DFT results

(10-10)-oriented V2Ru surface [P-3m1], d_slab = 10.9 Å; HSE; computed energy gap 0.00 eV
(001)-oriented Zr2Ti2C3 surface [C2/m], d_slab = 15.8 Å; GGA-PBEsol; computed energy gap 0.00 eV
(11-20)-oriented ordered Zr0.75Ti0.25As surface [P3m1], d_slab = 7.5 Å; HSE; computed energy gap 0.00 eV
(001)-oriented PdIn surface [P213], d_slab = 5.2 Å; TM; computed energy gap 0.00 eV [observed: bulk PdIn (B2, Pm-3m): band gap 0 eV (a metal, no gap)]
(11-20)-oriented LiRuO3 surface [R-3c], d_slab = 5.1 Å; HSE; computed energy gap 0.00 eV
ordered Ba0.5Ca0.5B2F8 [C2/m]; N12-SX; computed energy gap 10.50 eV
KCuFCl2 [I4/mcm]; HSE; computed energy gap 0.00 eV
(11-20)-oriented AlB2 surface [P6/mmm], d_slab = 6.0 Å; HSE; computed energy gap 0.00 eV
ordered W0.5Mo0.5Te2 [Cmm2], free-standing 2D crystal, 1 monolayer; HSE; computed energy gap 1.48 eV
FeCo4Ni7 [P-1], (001) surface, 6.0 Å film; HSE; computed energy gap 0.00 eV
(110)-oriented ScAgZn2 surface [Fm-3m], d_slab = 9.0 Å; r²SCAN; computed energy gap 0.00 eV
ScPdP [Pnma], (001) surface, 7.4 Å film; r²SCAN; computed energy gap 0.00 eV
In2STe2 [Imm2]; HSE12; computed energy gap 2.16 eV
YInSe3 [P3m1], free-standing 2D crystal, 1 monolayer; mTASK; computed energy gap 1.56 eV
(001)-oriented monoclinic CsSnCl3 surface, d_slab = 23.0 Å; HSE; computed energy gap 3.43 eV [observed: CsSnCl3 (P21/c): optical gap 3.33 eV (at room temperature, by UV-visible absorption spectroscopy, on a powder)]
IrPtSn4 [P4/mmm]; HSEsol; computed energy gap 0.00 eV
Sr2GeO4 [P21/m], (010) surface, 14.6 Å film; AM05; computed energy gap 3.40 eV
Ta3NbC [C2/m]; HSE; computed energy gap 0.00 eV
(001)-oriented Sr2Ag surface [Pnma], d_slab = 11.1 Å; rev-vdW-DF2; computed energy gap 0.00 eV
(101)-oriented MnGaSi surface [I4/mmm], d_slab = 8.7 Å; DFT-LDA; computed energy gap 0.00 eV
(11-20)-oriented Ti3MoC4 surface [R-3m], d_slab = 4.6 Å; r²SCAN; computed energy gap 0.00 eV
(100)-oriented Ga4GeSb2Te surface [I-42m], d_slab = 15.1 Å; HSE; computed energy gap 0.77 eV
La2PbSnO6 [R3]; OFR2; computed energy gap 2.74 eV
SrPbGe [Pnma]; EV93; computed energy gap 0.00 eV
(11-20)-oriented Na2Li2SrP2 surface [R-3m], d_slab = 8.8 Å; GGA-PBEsol; computed energy gap 0.87 eV
ZrHgS2 [R-3m], (11-20) surface, 7.2 Å film; HSE12s; computed energy gap 1.07 eV
(110)-oriented Co4Ga3Ge surface [P4/mmm], d_slab = 4.0 Å; PBEsol+DMFT; computed energy gap 0.00 eV
Al2Te2S3 [C2/m]; HSE06+D3(BJ); computed energy gap 1.20 eV
Rb2AgTaS4 [Fddd]; HSEsol; computed energy gap 3.47 eV
Cs2BaCdHgS4 [Cm]; SCAN0; computed energy gap 3.23 eV
(001)-oriented ScAgSe2 surface [P212121], d_slab = 19.6 Å; r²SCAN; computed energy gap 1.12 eV
(110)-oriented TiNbVIr surface [F-43m], d_slab = 13.1 Å; r2SCAN+SOC; computed energy gap 0.00 eV